K3Cr2P3S12 (P21/c): calculated and measured properties

### Volume
| source | value | notes |
|---|---|---|
| GGA-PBEsol | 26.37 Å³/atom | calculated |
| r²SCAN+D4 | 25.98 Å³/atom | calculated |
| r²SCANh | 27.28 Å³/atom | calculated |
| r²SCAN+D3 | 25.62 Å³/atom | calculated |
| r²SCAN+rVV10 | 25.7 Å³/atom | calculated |
| r²SCAN | 27.26 Å³/atom | calculated |
| vdW-DF2 | 27.92 Å³/atom | calculated |
| measured | 25.68 Å³/atom | diffraction |
| measured | 26.15 Å³/atom | diffraction |